Simulation summary

copper indium oxide (P4mm, tetragonal) by LDA => mean atomic volume 11.5 Å³/atom [expt.: CuInO2 (R-3m): volume = 13.60 Å³/atom (diffraction)]
ordered Sn0.5Si0.5O2 (F-43m, cubic) by MACE-MPA-0 (machine-learned potential) => mean atomic volume 22.9 Å³/atom
Fe8Co7Ni (P4/mmm, tetragonal), at p = 9 GPa by PBE => mean atomic volume 11.0 Å³/atom
PbGe7 (P3m1, trigonal), uniaxial [0001] strain of +1% by SevenNet-0 (machine-learned potential) => mean atomic volume 26.3 Å³/atom